Calculations on SiGe (space group Imm2, No. 44) (at 2 GPa) with r²SCAN yield a calculated band gap of 0.22 eV. When Si0.5Ge0.5 (alloy, amorphous) is measured, the optical gap is 1.43 eV (film, hydrogenated a-Si,Ge:H, about 50 at.% Ge, magnetron sputtered, Tauc plot).

Calculations on Cd₃ZnTe₂S₂ (space group Pmm2, No. 25) with HSE06 yield a calculated band gap of 1.37 eV.

With B1WC, we obtain for Al₂PSb (space group R3m, No. 160) (at 4 GPa) a calculated band gap of 0.93 eV.

With HSE06, we obtain for Sc₄CS₃ (space group Cmmm, No. 65) a calculated band gap of 0.00 eV.

Calculations on K₂NaBi (space group P6₃/mmc, No. 194) ((0001) biaxial strain, ε = -1%) with LDA yield a calculated band gap of 0.00 eV.

Calculations on half-Heusler HfRuSb with HSEsol yield a calculated band gap of 0.00 eV.

With HSE06, we obtain for TaAl (space group I4₁/amd, No. 141) a calculated band gap of 0.00 eV. Experiment gives TaAl (phase not stated) a band gap of 0 eV (metallic, no gap).

Calculations on MgZn₃O₄ (space group Amm2, No. 38) with PBEsol yield a calculated band gap of 1.23 eV. As measured, Mg0.25Zn0.75O (alloy, wurtzite, P63mc) has a band gap of 3.8 eV (film, 300 K, optical absorption).

Calculations on SrIrO₃ (space group Imma, No. 74) with r2SCAN+D3(BJ)-ATM yield a calculated band gap of 0.00 eV. As measured, SrIrO3 (Pnma) has a band gap of 0 eV (a metal, no gap).

Calculations on TiNbIn (space group I4mm) with PBEsol yield a calculated band gap of 0.00 eV.

Calculations on MgMoN2 (space group P63/mmc) with BLYP yield a calculated band gap of 0.78 eV.

With SG4, we obtain for Mg₅ZnTe₆ (space group P3̄1m, No. 162) ([0001] axis strained uniaxially by +1%) a calculated band gap of 0.00 eV.